DFT results

Formula  Space group  Case  Method  Result  observed
MoO(PO4)  P4/n, No. 85  -  r2SCAN+U  cell volume per atom 11.7 A^3/atom  MoO(PO4) (Cc): volume 12.23 Å³/atom (300 K, diffraction)
CeMg2Rh  Cmcm  no spin  r2SCAN  cell volume per atom 21.9 A^3/atom  -
Sr3PbO4  Pmn21  -  r2SCAN  magnetization M 0.00 Bohr magnetons per atom  -
TiSn15H64  P1, No. 1  (01-1) slab  r2SCAN+rVV10  specific surface energy 0.08 J/m²  -
Sc2Zr2N3  C2/m, No. 12  -  r2SCAN  calculated density 5.51 g/cc; formation energy with respect to competing phases 77 meV per atom; atomisation energy per atom 6.60 eV per atom; DOS at the Fermi level 0.33 per eV per atom  -
ScNbO2  P2_1/m, No. 11  -  r2SCAN  G 75 GPa; E 192 GPa  -
monoclinic Cd$_2$Zn$_2$TeSe$_3$  C2  potassium incorporated on the zinc sublattice  r2SCAN+rVV10, against HSE06's band edges  acceptor level above the VBM 0.66 eV; distance of the deepest charge transition level from the closer band edge 0.66 eV; defect emission peak energy 0.70 eV; defect capture barrier Eb (classical) 0.29 eV  -
Y5Sb4Te  Immm, No. 71  -  r2SCAN  enthalpy of formation -1.47 eV per atom  -